Within PBEsol, LuInSe2 (R3m) is found to have a theoretical minimum direct energy gap of 1.449 eV.

HfTi2S6 (R-3) (on the lattice of HfZr2S6) was studied in DD-r2SCANH (remark: doubtful: the cells may differ in a second way, such as a distortion that only some of them made, so their differences needn't come from the stated change), where its theoretical minimum direct energy gap equals 1.573 eV.

Within DD-r2SCANH, V2MoO8 (Cmm2) is found to have a theoretical minimum direct energy gap of 3.076 eV.

alpha-tin monosulfide ((100) biaxial strain, ε = -1%) was studied in HSEsol, where its theoretical minimum direct energy gap equals 1.619 eV. In experiments on unstrained SnS (orthorhombic, Pnma), the smallest direct gap is 1.3 eV.

lithium indium oxide (R-3m) was studied in PBEsol0, where its theoretical minimum direct energy gap equals 4.716 eV.

Within optB88-vdW, IGZO (R3m) is found to have a theoretical minimum direct energy gap of 1.076 eV. Measurements on InGaZnO4 (R-3m) find a band gap of 3.5 eV (single crystal).

Within rev-vdW-DF2, GaS (R-3m) (-0.5% uniaxial strain along [0001]) is found to have a theoretical minimum direct energy gap of 1.342 eV. In experiments on GaS (3-layer polytype, R-3m), the band gap is 2.55 eV (film, room-temperature photoluminescence).

Within PBEsol, K3TeH (Pm-3m) is found to have a theoretical minimum direct energy gap of 3.153 eV.

Ag2CdI4 (I-42m) (-2.4% biaxial strain in the (100) plane) was studied in HISS, where its theoretical minimum direct energy gap equals 3.348 eV, its E(ε) − E(0) equals 2.121 meV/atom and its mean in-plane stress (negative in compression) equals -0.372 GPa.

InGa4Sb5 (I-4m2) was studied in HSE06, where its theoretical minimum direct energy gap equals 0.530 eV and its directionally averaged hole effective mass (harmonic mean) equals 0.071 mₑ.

SnBrI3 (P21) (P = 4 GPa) was studied in CAM-B3LYP, where its theoretical minimum direct energy gap equals 4.561 eV.

silver aluminum sulfide (P63/mmc) was studied in WC, where its theoretical minimum direct energy gap equals 1.746 eV. Experiment gives AgAlS2 (chalcopyrite, I-42d) a band gap of 3.13 eV.